First-principles data

cubic Ca₆Sn₂O (space group Fm3̄m) was studied in SevenNet-l3i5 (machine-learned potential) (remark: without LO-TO splitting), where its highest-frequency Γ mode without LO–TO splitting equals 253 1/cm. Within r2SCAN+D3(BJ), trigonal elemental sulfur (space group P3₂21) ([11̄00], [112̄0] shear strain component = +2.4%) (remark: without LO-TO splitting) is found to have a highest-frequency Γ mode without LO–TO splitting of 507 1/cm. Experimentally, unstrained S (Fddd) has a highest zone-centre phonon of 477 cm⁻¹ (the highest of the modes with A_g symmetry, below 20 K, by vibrational spectroscopy). monoclinic InGa₂Se₂ (space group Cm) (cell parameters taken from InGa₂Te₂) was studied in PET-OMat-S (machine-learned potential) (remark: without LO-TO splitting), where its highest-frequency Γ mode without LO–TO splitting equals 141 1/cm. 3R-WS2 (space group R3m) (+1.2% shear strain between [11-20] and [1-100]) was studied in HSE06+D3 (remark: without LO-TO splitting), where its highest-frequency Γ mode without LO–TO splitting equals 457 1/cm. In the lab, WS2 (P63/mmc) shows a highest zone-centre phonon of 438 cm⁻¹ (at 300 K, by infrared reflectance, on a pressed pellet). monoclinic SrCa₄CdSe₆ (space group C2/m) (-3.6% equibiaxial strain in (010), other strain components zero) was studied in r2SCAN (remark: without LO-TO splitting), where its highest-frequency Γ mode without LO–TO splitting equals 255 1/cm. trigonal RbMgSbCl₆ (space group P312) was studied in PET-OMAD-S+D3(BJ) (machine-learned potential) (remark: without LO-TO splitting), where its highest-frequency Γ mode without LO–TO splitting equals 302 1/cm. orthorhombic Au₇Cu (space group Fmmm) was studied in EAM (force field) (remark: without LO-TO splitting), where its highest-frequency Γ mode without LO–TO splitting equals 141 1/cm. Within PET-OMat-S (machine-learned potential), Nb4Rh4Sn3Sb (space group P-43m) (+1% biaxial strain in the (111) plane) (remark: without LO-TO splitting) is found to have a highest-frequency Γ mode without LO–TO splitting of 222 1/cm. Within PET-OMAD-S (machine-learned potential), orthorhombic Rh₅Mg (space group Cmmm) (remark: without LO-TO splitting) is found to have a highest-frequency Γ mode without LO–TO splitting of 322 1/cm. tetragonal AgPN₂ (space group I4̄2d) (under an applied pressure of 16 GPa) was studied in PBEsol (remark: without LO-TO splitting), where its highest-frequency Γ mode without LO–TO splitting equals 1132 1/cm. Within PBEsol, InAl3P3Sb (space group R3m) (remark: without LO-TO splitting) is found to have a highest-frequency Γ mode without LO–TO splitting of 435 1/cm. BaIrRh (space group Imma) was studied in MACE-MPA-0 (machine-learned potential) (remark: without LO-TO splitting), where its highest-frequency Γ mode without LO–TO splitting equals 158 1/cm. Within r2SCAN, cubic MgLu₃O (space group Pm3̄m) (remark: without LO-TO splitting) is found to have a highest-frequency Γ mode without LO–TO splitting of 367 1/cm. tetragonal ZrNbGe₂Sb₂ (space group P4mm) was studied in HSE12 (remark: without LO-TO splitting), where its highest-frequency Γ mode without LO–TO splitting equals 255 1/cm. Y3Fe2Zn (space group P4/mmm) was studied in MACE-MPA-0 (machine-learned potential) (remark: doubtful: it relaxed to a cell whose proportions differ from the given one's by over 8%; without LO-TO splitting), where its highest-frequency Γ mode without LO–TO splitting equals 153 1/cm. TiRh2Ge2 (space group I4/mmm) (+3% biaxial strain in the (001) plane, other dimensions held) was studied in r2SCAN (remark: without LO-TO splitting), where its highest-frequency Γ mode without LO–TO splitting equals 309 1/cm. Ge2Bi2S2Te3 (space group R3m) was studied in rVV10 (remark: without LO-TO splitting), where its highest-frequency Γ mode without LO–TO splitting equals 221 1/cm. Within HISS, tetragonal Sr₂CaSbBr₂Cl (space group P4/mmm) (remark: without LO-TO splitting) is found to have a highest-frequency Γ mode without LO–TO splitting of 198 1/cm. Within PET-OMat-S (machine-learned potential), InBiO4 (space group C2/c) (remark: without LO-TO splitting) is found to have a highest-frequency Γ mode without LO–TO splitting of 590 1/cm. trigonal SrZn₂F₆ (space group P3̄1m) (-1% [11̄00] uniaxial strain) was studied in r2SCAN (remark: without LO-TO splitting), where its highest-frequency Γ mode without LO–TO splitting equals 451 1/cm. Within PET-OMat-S (machine-learned potential), monoclinic ordered Ba₀.₅Sr₀.₅Bi₅ (space group C2/m) (remark: doubtful: it relaxed to a cell whose proportions differ from the given one's by over 8%; without LO-TO splitting) is found to have a highest-frequency Γ mode without LO–TO splitting of 97 1/cm. rhombohedral zinc silicon nitride (space group R3̄m) was studied in PET-OMat-S+D3(BJ) (machine-learned potential) (remark: without LO-TO splitting), where its highest-frequency Γ mode without LO–TO splitting equals 734 1/cm. cubic SrCaAuP (space group F4̄3m) was studied in r2SCAN (remark: without LO-TO splitting), where its highest-frequency Γ mode without LO–TO splitting equals 163 1/cm. tetragonal LaCuBN (space group P4/nmm) was studied in PBEsol (remark: without LO-TO splitting), where its highest-frequency Γ mode without LO–TO splitting equals 1069 1/cm.